Simulation summary

With optB86b-vdW, we obtain for CeSn₃ in Pm3̄m, no. 221 a stiffness matrix element C33 of 94.0 GPa, a stiffness matrix element C44 of 46.0 GPa and a stiffness matrix element C66 of 46.0 GPa.
Calculations on pyrochlore La₂Hf₂O₇ with vdW-DF-cx yield a formation enthalpy of -3.68 eV/atom.
Calculations on CaB4O7 in P21/c with rev-vdW-DF2 yield a unit-cell edge length a of 7.799 Å, a unit cell dimension b of 9.897 Å, a unit-cell parameter c of 14.431 Å and a unit cell parameter beta of 121.55 deg.
Experimentally, Be2B (Fm-3m) has a bulk modulus of 124 GPa (298 K, adiabatic). Calculations on antifluorite Be₂B with revPBE yield an incompressibility of 142 GPa.
As measured, La2O2(SO4) (C2/c) has a Debye temperature of 360 K (powder, calorimetric, common value for Y, La, Eu compounds, ±50 K). With BLYP, we obtain for La₂O₂(SO₄) in C2/c, no. 15 a vL of 5.19 km s⁻¹, a transverse sound speed cT of 2.58 km s⁻¹ and a Debye temperature (ΘD) of 351 K.
Calculations on melilite-type Ca₂ZnSi₂O₇ with BLYP yield a formation enthalpy of -2.85 eV/atom.
Experiment gives BeI2 (phase not stated) a formation enthalpy of -189 kJ/mol (298 K). Calculations on BeI2 in I41/acd with MACE-MPA-0 (a learned potential that was trained on PBE), at its own relaxed structure and not DFT's yield a formation enthalpy of -0.57 eV/atom.
Calculations on PbB₄O₇ in Pmn2₁, no. 31 with revPBE yield a calculated lowest direct bandgap of 4.85 eV.
Measurements on NiO (Fm-3m) find a band gap of 4.2 eV (probably from optical gap). Calculations on NiO in Fm-3m with optB86b-vdW yield a calculated electronic band gap of 0.82 eV.
In experiments on KIO4 (I41/a), the static permittivity is 5.09 (scheelite structure, polycrystal, 298 K). With r2SCAN+rVV10, we obtain for KIO4 in I41/a a static k value of 5.7.
In experiments on Zr2Co (I4/mcm), the formation enthalpy is -79.19 kJ/mol (298 K, direct synthesis calorimetry). With PBE+D3, we obtain for Zr₂Co in I4/mcm, no. 140 a formation enthalpy of -0.28 eV/atom.
When PdAu3 (alloy, Fm-3m) is measured, the formation enthalpy is -32 kJ/mol (298 K, direct reaction calorimetry). With PET-OMATPES (a learned potential that was trained on r2SCAN), at its own relaxed structure and not DFT's, we obtain for L12 PdAu₃ a formation enthalpy of -0.09 eV/atom.